First-principles data

| Crystal | Space group | System | Functional | Atomic volume [Å3/atom] | measured |
|---|---|---|---|---|---|
| Al4TeSe2S | P3m1 | - | r²SCAN+D3(BJ) | 26 | - |
| yttrium palladium antimonide (YPd6Sb) | P4/mmm | -2.4% axial strain in the [001] direction | r²SCAN | 17 | - |
| C4H8N2S2 | C2/c | - | r²SCAN+rVV10 | 9 | volume = 9.57 Å³/atom (273 K, diffraction) |
| intermetallic Mn4FeNi3 | Pmmm | -1% axial strain in the [010] direction | GGA-PBEsol | 12 | - |
| platinum oxide (Pt3O4) | Pm-3n | -1% axial strain in the [001] direction | r²SCAN | 13 | - |
| barium hafnium manganese oxide (Ba3HfMn2O9) | P3m1 | - | GGA-PBEsol | 12 | - |
| intermetallic Ag7Pb | Fm-3m | - | r²SCAN+rVV10 | 18 | - |
| MoRh6Ga | P4/mmm | - | SevenNet-0 (machine-learned potential) | 15 | - |
| palladium platinum germanide (Pd2Pt4Ge3) | Amm2 | - | r²SCAN | 15 | - |
| Sc3InN4 | Pm-3m | - | LDA | 11 | - |
| Ba4Zn6TlSiSn8 | I-42m | - | r²SCAN | 27 | - |
| barium lanthanum titanium oxide (BaLaTi2O5) | P4/mmm | - | SevenNet-l3i5 (machine-learned potential) | 14 | - |
| intermetallic Ba5AgZn4 | P4/mmm | - | GGA-PBEsol | 32 | - |
| intermetallic HfAg4Zn | F-43m | - | GGA-PBEsol | 18 | - |
| NbW3S4Se4 | Imm2 | +2% uniaxial strain along [001] | r²SCAN+D3(BJ) | 20 | - |
| SiGe3 | Imm2 | - | vdW-DF-cx | 23 | - |
| intermetallic LaZn2GaAl | Imm2 | biaxially strained by +0.5% in the (001) plane | r²SCAN | 20 | - |
| wurtzite BeO | - | -1.2% axial strain in the [1-100] direction | GGA-PBEsol | 7 | unstrained BeO (P63mc): volume = 6.90 Å³/atom (diffraction) |
| C10H6In2F4N4 | C2/m | - | rVV10 | 12 | - |
| ZnHgSSe | P2/m | - | PET-OMAD-S (machine-learned potential) | 19 | - |
| intermetallic VMnCoPt | Pmmm | - | LDA | 12 | - |
| intermetallic MnIr2Al4 | R-3m | - | SevenNet-0 (machine-learned potential) | 15 | - |
| intermetallic Cu2Au2Sn | P3m1 | - | MS0 | 17 | - |
| magnesium mercury zinc sulfide (MgHg2Zn2S5) | C2221 | - | SOGGA | 22 | - |